Computed values

Within DFT-LDA, orthorhombic titanium cobalt iridium germanide Ti₂CoIrGe₂ (Pmc2₁) is found to have a density of states N(E) averaged over approximately E_F ± 0.4 eV of 0.738 states/eV per atom. cubic sodium lithium vanadium hydride Na₂LiVH₆ (Fm3̄m) was studied in r2SCAN meta-GGA, where its density of states N(E) averaged over approximately E_F ± 0.2 eV equals 0.685 states/eV per atom, its spin polarization around the Fermi energy equals 100 % and its highest spin magnetic moment among all atomic sites equals 1.702 Bohr magnetons. Within optB86b-vdW, LaPdAuSn2 (P4/nmm) is found to have a density of states N(E) averaged over approximately E_F ± 0.2 eV of 0.423 states/eV per atom. tetragonal lithium iron boride LiFe₂B₂ (I4/mmm) was studied in r2SCAN meta-GGA, where its V/N equals 9.6 Å³ per atom. tetragonal lead mercury sulfide PbHg₄S₅ (I4/mmm) was studied in DFT (PBEsol), where its formation energy from the elements equals -0.14 eV/atom. monoclinic intermetallic PtBi₂ (C2/m) was studied in rev-vdW-DF2, where its V/N equals 26.7 Å³ per atom. As measured, PtBi2 (Pa-3) has a volume of 25.08 Å³/atom (diffraction). rhombohedral gallium aluminum carbide GaAl₂C (R3̄m) was studied in DFT-LDA, where its density of states N(E) averaged over approximately E_F ± 0.2 eV equals 0.123 states/eV per atom. wolframite-type NiMoO4 (P2/c) was studied in r2SCAN meta-GGA, where its average nearest-neighbor distance at the 6-coordinate Ni site equals 2.038 Å. Within DFT (PBEsol), corundum-type V₂O₃ (+0.5% biaxial strain in the (11-20) plane) (remark: doubtful) is found to have a V/N of 9.4 Å³ per atom. Experimentally, unstrained V2O3 (R-3c) has a volume of 9.86 Å³/atom (diffraction). PbMgSn2SeS3 (Cm) was studied in PET-OMat-S (machine-learned potential), where its bulk modulus B equals 36 GPa. tetragonal intermetallic Ni₂CuIn (P4/mmm) was studied in DFT-LDA, where its density of states N(E) averaged over approximately E_F ± 0.2 eV equals 0.321 states/eV per atom. monoclinic tantalum silicide Ta₂Si₃ (C2/m) (on the lattice of Ta2Al3) was studied in optB88-vdW, where its density of states N(E) averaged over approximately E_F ± 0.2 eV equals 0.349 states/eV per atom.